DFT results

ZnSe2O4 (P2_1/c, no. 14); r2SCAN+rVV10; V/N: 13.4 Å^3/atom
La2BiThO4 (P4/mmm); r²SCAN; V/N: 20.1 Å^3/atom
orthorhombic bismuth selenide (Pnma, no. 62); r2SCAN+D4; V/N: 28.8 Å^3/atom [experiment: volume 28.11 Å³/atom (diffraction)]
chalcopyrite zinc germanium arsenide; r2SCAN+rVV10; V/N: 22.3 Å^3/atom [experiment: volume 22.40 Å³/atom (diffraction)]
CaMgHf2N4 (R-3m); r²SCAN; V/N: 12.1 Å^3/atom
ScCsCl3 (P6_3/mmc, no. 194); GGA-PBE; V/N: 30.5 Å^3/atom [experiment: volume 28.28 Å³/atom (diffraction)]
Ir2KSi2 (I4/mmm, no. 139); r²SCAN; V/N: 18.6 Å^3/atom
sodium peroxide (P6_3/mmc, no. 194); r²SCAN; V/N: 12.2 Å^3/atom [experiment: Na2O2 (P-62m): volume 12.40 Å³/atom (diffraction)]
GaRu3U2 (R-3m, no. 166); GGA-PBEsol; V/N: 16.4 Å^3/atom
Ac2CaO3Te (C2/m, no. 12); r²SCAN; V/N: 22.2 Å^3/atom
Y6B7F6 (C2/m, no. 12); r2SCAN+rVV10; V/N: 13.3 Å^3/atom
SnMgS3 (R-3, no. 148); r2SCAN+rVV10; V/N: 20.9 Å^3/atom
Ba3Ra2Ge3 (I4cm, no. 108); r²SCAN; V/N: 39.6 Å^3/atom
BiLi (Pnma, no. 62); r2SCAN+rVV10; V/N: 24.0 Å^3/atom
HfZrBCl2 (P3m1); r2SCAN+rVV10; V/N: 18.9 Å^3/atom
Pb2K2O3 (R32, no. 155); r²SCAN; V/N: 22.6 Å^3/atom [experiment: Pb2K2O3 (I213): volume 21.31 Å³/atom (diffraction)]